First-principles data

compound & symmetry & system & method & remark & calculated band-gap energy [eV] & observed \\
\hline
ordered Si0.5Sn0.5 & P6_3mc & - & DFT (PBEsol) & doubtful: the gap is so narrow that the bands may be crossed or inverted & 0.14 & - \\
ordered W0.5Mo0.5O3 & Cmm2 & -3% [001] uniaxial strain & DFT (PBE) & - & 1.52 & - \\
Bi2Se & P-3m1 & -0.5% biaxial strain parallel to (0001) & rVV10 & - & 0.00 & - \\
ordered In0.2Ga0.8P & Imm2 & - & WC & - & 1.12 & - \\
rock-salt NaCl & Fm-3m & in the unit cell of AgCl & DFT (PBEsol) & - & 5.14 & unstrained NaCl (rock-salt, Fm-3m): band gap 8.5 eV (approximate) \\
GeI2 & P4_2/mnm & - & hybrid DFT (HSE06) & - & 1.67 & GeI2 (P-3m1): band gap 2.59 eV (optical measurement) \\
Sb2OSe2 & P4/nmm & - & B3LYP & doubtful: the step to a band edge, which was taken from another method's bands, may not hold here & 0.61 & - \\
MoHfSr2N4 & C2/m & - & DFT (PBEsol) & - & 0.00 & - \\
rhombohedral Sb & - & strained +4.5% in shear between [0001] and [1-100] & DFT (PBEsol) & - & 0.00 & unstrained Sb (amorphous): band gap 0.1 eV \\
Sc2BiLaO6 & P3m1 & 2.5 GPa & DFT (LDA) & - & 1.79 & - \\
In3GaP4 & R3m & -1.6% biaxial strain in the (0001) plane & LAK & - & 1.52 & In0.75Ga0.25P (P63mc): band gap 1.6 eV (nanostructure, 10 K, photoluminescence assigned to band-to-band emission) \\
AlBN2 & Amm2 & - & PBE+D3(BJ) & - & 2.33 & - \\